crystal & space group & case & method & remark & result & experiment \\
\hline
orthorhombic BiSbSe$_{2}$I$_{2}$ & Pmc2$_{1}$ & - & PBE & doubtful & m$_{h}$* (harmonic average over directions) 0.622 m_0 & - \\
orthorhombic CaSrGe(001) slab & Pnma & 9.2 Å film & PBEsol+D3(BJ) & - & ionization energy 1.6 eV & - \\
tetragonal W$_{3}$NbTa(110) slab & I4mm & 9.1 Å film & PBE & - & calculated E$_{g}$ 0.0 eV & - \\
Al4PSb2As & I-4 & - & MACE-MPA-0 (machine-learned potential) & - & V/N 25 Å3/atom & - \\
GeSb2Se2Te2 & R-3m & (11-20) surface, 8.5 Å film & PBE & - & E$_{vac}$ − E$_{F}$ 4.2 eV & - \\
tetragonal GeSe$_{2}$ & I-42d & - & RPBE & - & calculated largest spacing between adjacent energy levels near the Fermi level 1.737 eV; calculated highest occupied to lowest unoccupied eigenvalue gap 1.737 eV & GeSe2 (amorphous, glass): optical gap = 2.24 eV (approximate) \\
GaAlNP & Pmm2 & Se substituting for P, 1 in 8 & PBE & - & lattice constant a 3.503 angstrom; unit-cell parameter b 3.593 angstrom; lattice parameter c 4.976 angstrom; average distance from the dopant site to its 4 nearest neighbors 2.449 angstrom; per-atom volume change ΔV/V$_{0}$ 0.952 % & - \\
CsCl-type AlNi & - & neutral $\mathrm{V_{Al}}$ center, 32-atom cell, Ni-rich & PBEsol & - & E$_{form}$ 1.4 eV & - \\
tetragonal TlCr$_{2}$ & I4/mmm & neutral $\mathrm{Tl_{Cr}}$ center, 27-atom cell & r2SCAN & - & DOS within ~0.4 eV of E$_{F}$ 0.816 states/eV per atom & - \\
NbCu & P63/mmc & Sc substituting for Nb, 1 in 16 & PBEsol & - & DOS within ~0.4 eV of E$_{F}$ 0.873 states/eV per atom & - \\
Sr3ZrNb2O9 & P-3m1 & - & optB86b-vdW & - & DOS within ~0.4 eV of E$_{F}$ 0.232 states/eV per atom & - \\
rhombohedral Si$_{3}$C & R3m & - & r2SCAN & - & V/N 15 Å3/atom & - \\
monoclinic SnGeSi$_{10}$ & Cm & neutral $\mathrm{V_{Si}}$ center (site 1 of 10), 36-atom cell & r2SCAN & - & average nearest-neighbor outward relaxation at the defect site -0.213 angstrom; largest displacement of a host atom 0.433 angstrom & - \\
Na2MnCl4 & Pbam & (010) surface, 12.0 Å film & PBE+U & - & magnetization M 0.7 Bohr magnetons per atom & - \\
cubic HgY(110) slab & Pm-3m & 10.4 Å film & r2SCAN & - & average nearest-neighbor distance 3.172 angstrom; film thickness (nucleus to nucleus) 7.829 angstrom; minimum interatomic distance 3.164 angstrom & - \\
hexagonal CrSi$_{2}$ & - & - & HSE06 & - & calculated E$_{g}$ 1.4 eV & band gap = 0.34 eV (300 K, bulk sample) \\
orthorhombic Al$_{4}$As$_{3}$Sb & Pmm2 & - & PET-OMAD-S (machine-learned potential) & - & formation enthalpy -0.3 eV atom⁻¹ & - \\
monoclinic Ge$_{2}$SSe & P2$_{1}$/m & - & rev-vdW-DF2 & - & lattice constant a 4.360 angstrom; unit-cell parameter b 3.790 angstrom; lattice parameter c 10.79 angstrom; crystallographic density D$_{x}$ 4.772 g cm⁻³; average nearest-neighbor distance 2.493 angstrom; conventional unit-cell parameter β 90.52 deg & - \\
L10 AuPd(110) slab & P4/mmm & 12.0 Å film & PBE & - & E$_{vac}$ − E$_{F}$ 5.3 eV & - \\
triclinic Si$_{6}$CN$_{7}$ & P1 & middle pair & PW91 & doubtful: it includes the strain energy of another functional's geometry & pair binding energy (negative = bound) -0.131 eV & - \\
monoclinic NbSSe & Pm & - & PBE+D3(BJ) & - & DOS within ~0.2 eV of E$_{F}$ 0.787 states/eV per atom & - \\
rock-salt ScC & Fm-3m & neutral $\mathrm{V_{Sc}}$ center, 54-atom cell & r2SCAN & - & average nearest-neighbor outward relaxation at the defect site 0.139 angstrom; largest displacement of a host atom 0.139 angstrom & - \\
rhombohedral BeK$_{4}$PAs(11-20) slab & R3m & 11.3 Å film & LDA & doubtful: it includes the strain energy of another functional's geometry & surface energy σ 0.4 J m⁻² & - \\
orthorhombic Ge$_{2}$TeSe & Pmc2$_{1}$ & nanosheet, 3 layers & rev-vdW-DF2 & doubtful & conduction-band effective mass 0.18 m_0 & - \\
monoclinic ZnHgCdTe$_{3}$(010) slab & Cm & 6.9 Å film & PBEsol & - & ionization energy 5.2 eV & - \\
orthorhombic GaIn$_{2}$As$_{3}$(100) slab & Imm2 & 6.3 Å film & PBEsol & - & conduction band minimum below the vacuum level 4.6 eV & - \\
Th2Ag & I4/mcm & - & PET-MAD-S 1.6 (machine-learned potential) & - & B$_{0}$ 72 GPa & - \\
tetragonal HgNa$_{2}$O$_{2}$(110) slab & I4/mmm & 4.9 Å film & MACE-MPA-0 (machine-learned potential) & - & surface energy σ 0.2 J m⁻² & - \\
AuCuAl4 & Cmme & - & PBEsol & - & formation enthalpy -0.2 eV atom⁻¹ & - \\
orthorhombic Ta$_{2}$O$_{5}$ & Cmmm & $\mathrm{Nb_{Ta}}$ center, 1 in 8 & PBEsol & - & substitutional energy 0.5 eV & - \\
zinc-blende ZnTe(110) slab & - & 12.7 Å film & PBE & - & calculated E$_{g}$ 2.2 eV & bulk ZnTe (F-43m): band gap = 2.39 eV (2 K) \\
orthorhombic GaIn$_{5}$As$_{6}$ & Amm2 & neutral $\mathrm{V_{In}}$ center (next to 6 As), 24-atom cell, from the pure elements & revPBE & doubtful: it includes the strain energy of another functional's geometry & E$_{form}$ 0.3 eV & - \\